Calculations on NiSi (nickel monosilicide) (space group P4/nmm) with LDA yield a lowest Γ-point phonon frequency excluding acoustic modes (imaginary reported as negative) of 189.9 1/cm.
With PBEsol, we obtain for Mg6S5Se (space group P-62m) a lowest Γ-point phonon frequency excluding acoustic modes (imaginary reported as negative) of 133.4 1/cm, an average high-frequency dielectric constant of 5.755, a zero-frequency electronic refractive index (directional average) of 2.399 and a linear birefringence (e-ray index minus o-ray index) of 0.007.
With LDA+SOC, we obtain for the Hf-Fe compound Hf4Fe (space group I4/m) (pressurized to 6 GPa) a calculated band-gap energy of 0.00 eV.
With r²SCAN, we obtain for YHf2N3 (space group P-3m1) (-1% uniaxial strain along [0001]) (remark: without LO-TO splitting) a highest-frequency Γ mode without LO–TO splitting of 533 1/cm.
Experiment gives Mg0.5Zn0.5O (alloy, P63mc) a band gap of 4.5 eV (film). Calculations on ordered Mg0.5Zn0.5O (space group Pmn21) with LDA yield a calculated smallest direct gap of 1.808 eV.
Calculations on ordered In0.5Ga0.5S (space group P21/m) (biaxially strained by +2.4% in the (010) plane, cell otherwise fixed) with LDA yield a calculated smallest direct gap of 1.249 eV.
With PBEsol, we obtain for lithium magnesium cadmium nitride (Li2MgCdN2) (space group R3m) an elastic stiffness constant C13 of 80.20 GPa, an elastic stiffness constant C33 of 146.3 GPa, an elastic stiffness constant C44 of 79.47 GPa, a ν (Hill average) of 0.262, an aggregate compressional wave velocity VP of 6.309 km/s and a speed of sound (shear waves, polycrystal) of 3.586 km/s.
With HISS, we obtain for the Sr-Ca-La-Ir compound Sr2CaLaIr (space group P4/mmm) a volume of 40.9 Å^3/atom.